[PET-OMAD-S (machine-learned potential)] W-Al compound W2Al3 (I4/mmm): bulk modulus = 158 GPa
[DFT-PBEsol] 3C-SiC (F-43m): bulk modulus = 221 GPa; vs experimental value: bulk modulus 227 GPa (3C, Raman)
[DFT-PBEsol] hexagonal diamond Si, -1.5% biaxial strain in the (10-10) plane: bulk modulus = 102 GPa; vs experimental value: unstrained Si (cubic, Fd-3m): bulk modulus 100 GPa
[DFT-PBEsol] zinc-blende BP (F-43m), -2.4% uniaxial strain along [111]: bulk modulus = 182 GPa; vs experimental value: unstrained BP (F-43m): bulk modulus 173 GPa
[MACE-MPA-0 (machine-learned potential)] tantalum niobium nitride Ta2NbN3 (R32): bulk modulus = 407 GPa
[DFT-PBEsol] B3PN2 (Imm2): bulk modulus = 272 GPa
[DFT-PBEsol] TiNbCN (I41md): bulk modulus = 302 GPa
[DFT-PBEsol] L12 LaSn3 (Pm-3m): bulk modulus = 62 GPa; vs experimental value: bulk modulus 51.5 GPa (295 K, from elastic constants of the neutron phonon dispersion)
[DFT (LDA)] HgMgS2 (R3m): bulk modulus = 63 GPa
[DFT-r2SCAN] WGeTa (I4mm): bulk modulus = 219 GPa
[DFT-PBEsol] ScBi (Fm-3m), on the lattice of ScSb: bulk modulus = 86 GPa
[DFT-PBEsol] gallium phosphide GaP, +0.5% biaxial strain in the (001) plane: bulk modulus = 83 GPa; vs experimental value: unstrained GaP (F-43m): bulk modulus 88.7 GPa
[DFT-PBEsol] AuAlGa (F-43m): bulk modulus = 107 GPa
[DFT-PBEsol] gallium aluminum arsenide Ga2AlAs3 (P3m1): bulk modulus = 71 GPa
[DFT-PBEsol] B2NP (I-42d), +1% biaxial strain in the (110) plane: bulk modulus = 227 GPa
[MACE-MPA-0 (machine-learned potential)] vanadium tantalum boride VTaB2 (P-6m2): bulk modulus = 167 GPa
[DFT (LDA)] rock-salt NaF (Fm-3m): bulk modulus = 62 GPa; vs experimental value: bulk modulus 46.5 GPa (NaCl structure, 298 K, adiabatic)
[PET-OMat-S (machine-learned potential)] Ir-Rh-Al compound IrRhAl2 (P3m1): bulk modulus = 157 GPa
[DFT-r2SCAN] Au: bulk modulus = 154 GPa; vs experimental value: bulk modulus 180 GPa (fcc)
[DFT-PBEsol] Ba4TeSe3 (Pm-3m): bulk modulus = 37 GPa
[DFT-PBEsol] Y-Ag-Ir compound Y3AgIr2 (P-3m1): bulk modulus = 120 GPa
[PET-OMAD-S (machine-learned potential)] rock salt YSe (Fm-3m): bulk modulus = 77 GPa; vs experimental value: bulk modulus 82 GPa
[DFT-PBE] hcp Zr: bulk modulus = 94 GPa; vs experimental value: bulk modulus 95.3 GPa (polycrystal, ultrasonic interferometry)
[DFT-PBEsol] sudburyite (PdSb): bulk modulus = 122 GPa